PET-OMAD-S (machine-learned potential) predicts that In5AsSb4 (P4/mmm) has a volume of 25.3 Å³/atom. DFT-PBEsol predicts that cubic PbTiO3 has a volume of 12.1 Å³/atom. Measurements on PbTiO3 (P4mm) find a volume of 12.68 Å³/atom (298 K, diffraction).